r2SCAN+rVV10 gives ordered Ga0.5Al0.5Sb (R3m, #160) a volume of 29 Å³ per atom.
r2SCAN+rVV10 predicts that HgInAsSe (R3m, #160) has a volume of 29 Å³ per atom.
r²SCAN predicts that the dilute limit of Ag doping in alpha-W has a heat of solution of Ag on W's site of 2.67 eV, a heat of solution of Ag on W's site at saturation of 2.67 eV and a change of volume by one atom of Ag on W's site of 1.0 Å³.
GGA-PBEsol predicts that TaRh (P4/mmm, #123) has a density of 15.33 g/cm³, an energy above competing phases of 11 meV/atom and a states at Fermi level of 0.72 per eV per atom.
HSE predicts that LaVO4 (I41/a, #88) has a formation energy of -3.1 eV per atom.
r²SCAN predicts that Au2Ga (Cmc21, #36) (remark: with most of the surface rearranged) has an elongation of the equilibrium shape of 1.07, a flatness of the equilibrium shape of 1.275, a share of the equilibrium shape on its main form of face of 26 %, a mean surface energy of the equilibrium shape of 0.71 J/m², a formation energy of a 5 nm particle of -0.038 eV per atom and a sphericity of the equilibrium shape of 0.94.
r2SCAN+rVV10 predicts that LiUF5 (1 0 1) (I41/a, #88) has a surface energy of 0.6 J/m².
r2SCAN+rVV10 gives orthorhombic Cs2MoO4 a net magnetic moment of 0.0 μB per atom.
r²SCAN predicts that Mg2PtCu3 (R-3m, #166) has a volume of 15 Å³ per atom.
r²SCAN predicts that GaBO3 (R-3c, #167) has a volume of 7 Å³ per atom. In experiments on it, the volume is 8.53 Å³/atom (100 K, diffraction).
r²SCAN predicts that RbTiTaO5 (Pnma, #62) has a volume of 15 Å³ per atom.
r²SCAN gives Na2Mo3Te3O16 (C2, #5) a depth of the self-trapped hole's level of 1.31 eV and a hole self-trapping energy of 0.45 eV.
r²SCAN gives Sc2Rh5Sb (Pbam) a density of 9.69 g/cm³, an energy above competing phases of -108 meV/atom, a cohesive energy of 5.57 eV/atom and a states at Fermi level of 0.54 per eV per atom.
r²SCAN predicts that the dilute limit of Ti doping in Y16TiRh15 (Fm-3m, #225) (remark: with the Ti on Y) has a heat of solution of the dopant of -0.45 eV, a heat of solution of the dopant at saturation of 0.61 eV, a change of volume by one atom of the dopant of -10.1 Å³ and a binding energy of the dopant with a vacancy of -0.03 eV.
r2SCAN+rVV10 predicts that Ba2Ga3Ge (P-6m2, #187) has a formation energy of -0.6 eV per atom.
r2SCAN+rVV10 predicts that the (001) surface of Ca4ZnO5 (I4) has a surface energy of 0.9 J/m².